First-principles data

compound; symmetry; method; result; experimental value
monoclinic C₁₅H₁₇FN₂O₅; P2₁; r2SCAN+rVV10 shifted to the HSE06 gap; "real part of the refractive index at 589 nm with the electric field 4° off the a axis 1.60; index of refraction along b at a wavelength of 589 nm 1.66; index of refraction at 589 nm almost perpendicular to the ab-plane 1.71"; -
rhombohedral K₂TlRhBr₆; R3̄; r2SCAN+rVV10 shifted to the HSE06 gap; "no(589 nm) 2.63; refractive index nc at 589 nm 2.45"; -
orthorhombic TbFe(CN)₆·4H₂O; Cmcm; r2SCAN+rVV10 shifted to the HSE06 gap; "refractive index na at 589 nm 1.70; index of refraction along b at a wavelength of 589 nm 1.67; refractive index nc at 589 nm 1.67"; -
monoclinic RbNa₇Co₂O₆; C2/m; r2SCAN shifted to the HSE06 gap; "real part of the refractive index at 589 nm with the electric field 35° off the a axis 1.80; 589 nm refractive index along an indicatrix axis inclined at 3° to b 1.81; index of refraction at 589 nm for light polarized 34° from the c-axis 1.82"; -
Ag3(PF6)Cl2; C2/m; r2SCAN shifted to the HSE06 gap; "real part of the refractive index at 589 nm with the electric field 34° off the a axis 1.67; index of refraction along b at a wavelength of 589 nm 1.71; index of refraction at 589 nm for light polarized 38° from the c-axis 1.76"; -
triclinic RbPuGe₂Cl₈; P1̄; r2SCAN+rVV10 shifted to the HSE06 gap; "real part of the refractive index at 589 nm with the electric field 40° off the a axis 1.74; index of refraction at 589 nm for light polarized 15° from the c-axis 1.80; 589 nm refractive index along an indicatrix axis inclined at 40° to b 1.85"; -
trigonal Rb₃KMg₂Cl₈; P3̄m1; r2SCAN+rVV10 shifted to the HSE06 gap; "no(589 nm) 1.56; refractive index nc at 589 nm 1.58"; -
rhombohedral YBiO₃; R3̄; r2SCAN shifted to the HSE06 gap; "no(589 nm) 2.27; refractive index nc at 589 nm 2.23"; -
tetragonal SrMoO₄; -; r2SCAN shifted to the HSE06 gap; "no(589 nm) 2.04; refractive index nc at 589 nm 1.99"; refractive index = 1.866 (at 1800 nm, in the basal plane, minimum deviation in a prism), refractive index = 1.869 (along c, n_infinity, electronic long-wavelength limit)
orthorhombic Mg₂GeO₄; Fddd; r2SCAN shifted to the HSE06 gap; "refractive index na at 589 nm 1.75; index of refraction along b at a wavelength of 589 nm 1.79; refractive index nc at 589 nm 1.71"; Mg2GeO4 (spinel, Fd-3m): refractive index = 1.768 (at 589 nm)
AcFeN3; C2/m; r2SCAN shifted to the HSE06 gap; "index of refraction along b at a wavelength of 589 nm 2.78; real part of the refractive index at 589 nm with the electric field 13° off the a axis 3.26; index of refraction at 589 nm for light polarized 22° from the c-axis 4.41"; -
monoclinic Ba₆Bi₃Sb; P2₁/c; r2SCAN shifted to the HSE06 gap+SOC; "index of refraction along b at a wavelength of 589 nm 3.27; real part of the refractive index at 589 nm with the electric field 11° off the a axis 3.23; index of refraction at 589 nm for light polarized 47° from the c-axis 3.46"; -
monoclinic Li₅YO₄; P2/m; r2SCAN shifted to the HSE06 gap; "index of refraction at 589 nm for light polarized 25° from the c-axis 1.75; index of refraction along b at a wavelength of 589 nm 1.76; real part of the refractive index at 589 nm with the electric field 27° off the a axis 1.77"; -
C4H12N2O13Si6; C2/c; r2SCAN+rVV10 shifted to the HSE06 gap; "real part of the refractive index at 589 nm with the electric field 16° off the a axis 1.55; index of refraction at 589 nm for light polarized 16° from the c-axis 1.56; index of refraction along b at a wavelength of 589 nm 1.57"; -
triclinic C₂₆H₃₈N₆S₂; P1̄; r2SCAN+rVV10 shifted to the HSE06 gap; "589 nm refractive index along an indicatrix axis inclined at 42° to b 1.66; real part of the refractive index at 589 nm with the electric field 48° off the a axis 1.79; index of refraction at 589 nm for light polarized 39° from the c-axis 1.87"; -
orthorhombic Na₃CrN₃; Cmc2₁; r2SCAN shifted to the HSE06 gap; "refractive index na at 589 nm 2.72; index of refraction along b at a wavelength of 589 nm 2.87; refractive index nc at 589 nm 3.53"; -
monoclinic BaAgI₃; C2/m; r2SCAN+rVV10 shifted to the HSE06 gap; "index of refraction at 589 nm for light polarized 35° from the c-axis 2.11; index of refraction along b at a wavelength of 589 nm 2.14; real part of the refractive index at 589 nm with the electric field 34° off the a axis 2.17"; -
rhombohedral Cs₂TlCl₃; R3̄c; r2SCAN shifted to the HSE06 gap+SOC; "no(589 nm) 1.78; refractive index nc at 589 nm 1.83"; -
triclinic CoFeF₆; P1̄; r2SCAN+U shifted to the HSE06 gap; "589 nm refractive index along an indicatrix axis inclined at 58° to b 1.65; index of refraction at 589 nm for light polarized 19° from the c-axis 1.68; 589 nm refractive index along an indicatrix axis inclined at 39° to b 1.69"; -
C10H4Cl6N2; C2/c; r2SCAN+rVV10 shifted to the HSE06 gap; "real part of the refractive index at 589 nm with the electric field 27° off the a axis 1.70; index of refraction along b at a wavelength of 589 nm 1.91; index of refraction at 589 nm for light polarized 48° from the c-axis 2.05"; -
BaMnBr6; C2/c; r2SCAN+U+rVV10 shifted to the HSE06 gap; "index of refraction along b at a wavelength of 589 nm 1.08; real part of the refractive index at 589 nm with the electric field 5° off the a axis 1.49; index of refraction at 589 nm almost perpendicular to the ab-plane 1.65"; -
trigonal RaFeAtO₆; P312; r2SCAN+U shifted to the HSE06 gap; "no(589 nm) 2.18; refractive index nc at 589 nm 2.02"; -
BaSrYWO6; P2; r2SCAN+U shifted to the HSE06 gap; "index of refraction along b at a wavelength of 589 nm 1.70; real part of the refractive index at 589 nm with the electric field 40° off the a axis 1.95; index of refraction at 589 nm for light polarized 40° from the c-axis 1.96"; -
Na4Pt3O8; R-3m; r2SCAN shifted to the HSE06 gap; "no(589 nm) 2.30; refractive index nc at 589 nm 2.04"; -